Calculated properties

* monoclinic AsCu2NiO6 (space group C2/c): r2SCAN+U Ni NQCC (absolute value) 14.2 MHz, position of the highest-frequency peak in the nickel NQR spectrum 7.10 MHz, EFG tensor eigenvalue Vzz for As -9.27 ×10²¹ V/m², EFG asymmetry parameter η at the As site 0.79, As NQCC (absolute value) 69.7 MHz, position of the highest-frequency peak in the arsenic NQR spectrum 38.3 MHz
* beta-Ni3Sb: r2SCAN atomic volume 12.6 A^3/atom [measured: Ni3Sb (Pmmn): volume 13.02 Å³/atom (diffraction)]
* tetragonal CrPdRh2 (space group P4/mmm): r2SCAN plasma frequency 5.76 eV, rms Fermi velocity ⟨v_F²⟩^(1/2) 4.47 ×10⁵ m/s, ρλ 7.19 ×10⁻¹⁶ Ω m², plasma frequency along the direction where it is lowest 3.62 eV, maximum plasma frequency 6.58 eV, ρ × λ (best axis) 5.66 ×10⁻¹⁶ Ω m²
* orthorhombic Nb2NiSe5 (space group Cmcm): r2SCAN+rVV10 Re(ε) at 633 nm 3.3, imaginary part of the dielectric function at 633 nm 12
* cubic LaO4Pd3 (space group Pm-3n): r2SCAN EFG tensor eigenvalue Vzz for La 0.00 ×10²¹ V/m², EFG tensor eigenvalue Vzz for O -11.0 ×10²¹ V/m², EFG asymmetry parameter η at the O site 0.00, O NQCC (absolute value) 6.82 MHz, position of the highest-frequency peak in the oxygen NQR spectrum 2.05 MHz
* cubic SSe3Zn4 (space group P-43m): GW (G0W0 from r2SCAN) calculated energy gap 2.89 eV
* rhombohedral F6MgMo (space group R-3): HSE06 largest sphere-integrated Mo moment magnitude 1.13 μB
* monoclinic Ac2NpO8Rb (space group P2/m): r2SCAN electron m* (∥ a) 2.0 mₑ
* tetragonal CrCu4Se4 (space group I-42m): r2SCAN volume scaling exponent of the magnetic moment 0.35, bulk modulus B 66.9 GPa
* monoclinic Mn5O12V (space group C2/m): r2SCAN+U+rVV10 effective electron mass at 3° to the a direction 1.9 mₑ, electron effective mass me* along the b direction 2.2 mₑ, electron effective mass me* at 3° from the (001) normal 24 mₑ
* AgPdSnS4 (space group Imma): r2SCAN n(Ag 4d) per atom summed over filled states 9.7, centre of gravity of the occupied Ag 4d states with respect to the Fermi energy -4.14 eV, n(Pd 4d) per atom summed over filled states 8.7, centre of gravity of the occupied Pd 4d states with respect to the Fermi energy -4.02 eV, n(Sn 5s) per atom summed over filled states 1.2, centre of gravity of the occupied Sn 5s states with respect to the Fermi energy -8.76 eV
* orthorhombic Cl8Li3Os (space group C222): r2SCAN calculated smallest direct gap 0.73 eV, calculated Eg^SOC 0.62 eV
* KV4(P4O13)(PO4)(P2O7) (space group P-1): HSE06 largest sphere-integrated V moment magnitude 1.54 μB
* orthorhombic BiMg30NiO32 (space group Pmmm): HSE06 calculated Eg^SOC 1.60 eV
* monoclinic As2FeO8Sr (space group C2/m): r2SCAN+U shifted to the HSE06 gap refractive index n at 6° from [010] (λ = 589 nm) 2.28, refractive index (589 nm, 29° from c) 2.61, n (λ = 589 nm, E at 33° to a) 2.77
* rhombohedral PTO (space group R-3c): r2SCAN shifted to the HSE06 gap refractive index perpendicular to the c axis at 589 nm 2.76, refractive index along the c axis at 589 nm 2.75 [measured: PbTiO3 (P4mm): refractive index 2.6676 (at 632.8 nm, in the basal plane, 298 K), refractive index 2.6594 (at 632.8 nm, along c, 298 K)]
* triclinic C15H22AlNO (space group P-1): r2SCAN+rVV10 EFG tensor eigenvalue Vzz for N -9.19 ×10²¹ V/m², EFG asymmetry parameter η at the N site 0.17, N NQCC (absolute value) 4.54 MHz, position of the highest-frequency peak in the nitrogen NQR spectrum 3.60 MHz, EFG tensor eigenvalue Vzz for Al 6.25 ×10²¹ V/m², EFG asymmetry parameter η at the Al site 0.54
* TiV(PO4)2 (space group P1): r2SCAN+U me* 33.00 mₑ
* MnRh3Pt (space group P21/m): r2SCAN n(Mn 3d) per atom summed over filled states 5.5, centre of gravity of the occupied Mn 3d states with respect to the Fermi energy -3.01 eV, n(Rh 4d) per atom summed over filled states 8.2, centre of gravity of the occupied Rh 4d states with respect to the Fermi energy -2.90 eV, n(Pt 5d) per atom summed over filled states 8.9, centre of gravity of the occupied Pt 5d states with respect to the Fermi energy -3.75 eV
* monoclinic AgMnSrTe3 (space group P2_1/m): r2SCAN+rVV10 bulk resistivity times mean free path along the axis where the product is largest 58.6 ×10⁻¹⁶ Ω m², charge-current spin polarization Pj 91 %
* tetragonal Be2GeN4Si (space group I-4): r2SCAN me* (∥ ab) 0.45 mₑ, electron mass parallel to the c-axis 0.31 mₑ
* monoclinic CuInSe3Ti (space group P2_1/m): r2SCAN C11 41.8 GPa, C12 19.6 GPa, C13 31.3 GPa, C22 95.1 GPa, C23 24.0 GPa, C33 65.3 GPa
* C24H24Cl2CuN8O10 (space group P-1): r2SCAN+rVV10 average QTAIM charge of Cu 1.19 e, average QTAIM charge of C 0.33 e, average QTAIM charge of O -1.08 e, average QTAIM charge of N -1.03 e, average QTAIM charge of H 0.14 e, average QTAIM charge of Cl 3.31 e
* orthorhombic InLa3Mg2 (space group Cmmm): r2SCAN atomic volume 31.4 A^3/atom
* tetragonal In2NbRh3 (space group P4/mmm): r2SCAN distance between the nearest niobium and rhodium atoms 2.77 Å, distance between the nearest rhodium and indium atoms 2.77 Å
* SmOs2B2 (space group Fddd): r2SCAN unscreened Drude plasma energy 2.85 eV, unscreened plasma energy (minimum over polarisation directions) 1.91 eV, lowest plasmon energy 17.75 eV, opaque-surface solar absorptance α_sol 49 %, visible light transmittance of a 10 nm film 21 %, bandwidth of hyperbolic dispersion 0.00 eV
* orthorhombic In3Pd5 (space group Cmmm): r2SCAN C44 33.9 GPa, C55 54.4 GPa, C66 65.2 GPa
* tetragonal Pd2Pt2S3Se (space group P-4m2): r2SCAN CIELAB lightness 71, a* (CIELAB colour) 3, color parameter b* -2, CIELAB chroma C* 3
* Ti2MoC2 (space group C2/m): r2SCAN C44 83.8 GPa, C55 89.7 GPa, C66 105 GPa, C15 75.9 GPa, C25 47.0 GPa, C35 -3.6 GPa
* monoclinic Ag2BaF8Zr (space group P2/m): r2SCAN bulk modulus K 41 GPa
* rhombohedral PaS3Tl (space group R-3): r2SCAN+rVV10 average Bader volume of Tl 31.3 Å³, average Bader volume of Pa 19.1 Å³, average Bader volume of S 32.1 Å³
* Hf2ZrNi4Bi4 (space group I-42m): r2SCAN shear modulus G 59.4 GPa, Young's modulus E 150 GPa, Poisson's ratio (μ) 0.26, density 10.8 g/cm3, bulk modulus B 107 GPa, A^U 0.02